Computed values

* KLaHf2Te2O12 (space group P-3): r²SCAN K_0 69 GPa
* Cd3Zn7Al4Se15 (space group P1, no. 1): r2SCANh calculated VBM–CBM gap 2.84 eV
* TiRu3 (space group Pm-3m, no. 221): r²SCAN average volume per atom 14.0 Å³/atom
* Zn2Ge3As2Te (space group P-4m2, no. 115): r2SCAN+rVV10 formation energy per atom -0.21 eV atom⁻¹
* Al2Ge2O7 (space group C2/c, no. 15): r²SCAN average volume per atom 11.5 Å³/atom [expt.: volume = 11.39 Å³/atom (diffraction)]
* Ni16Ge4Si4C (space group Cm), no spin: r²SCAN theoretical density 8.13 g/cm³, E_coh 4.90 eV atom⁻¹, DOS at the Fermi level 0.486 per eV per atom
* Rb2Zn2ThSe3S2 (space group Cmcm, no. 63): r²SCAN average volume per atom 29.2 Å³/atom
* Mg7Zn8Os(CO3)16 (space group R-3): r²SCAN formation energy per atom -1.79 eV atom⁻¹
* CsTa5Te10 (space group Amm2, no. 38): r2SCAN+rVV10 theoretical density 6.63 g/cm³, energy relative to competing phases 42 meV/atom, E_coh 4.71 eV atom⁻¹, DOS at the Fermi level 0.28 per eV per atom
* CoGa3O6 (space group P21/m, no. 11): r²SCAN weighted surface energy γ̄ (Wulff shape) 0.91 J/m², fractional area of the dominant set of symmetry-equivalent faces on the Wulff polyhedron 52 %, Wulff shape flatness 1.84, elongation of the crystal's equilibrium form 1.04, sphericity Ψ of the equilibrium particle shape 0.77, ΔE_f (5 nm particle) -1.777 eV atom⁻¹
* Y3Ru4Si4 (space group I4/mmm, no. 139): r²SCAN theoretical density 6.59 g/cm³, energy relative to competing phases 4 meV/atom, E_coh 6.03 eV atom⁻¹, DOS at the Fermi level 0.49 per eV per atom
* NaSrCaNF2 (space group P3m1): HSE calculated VBM–CBM gap 2.50 eV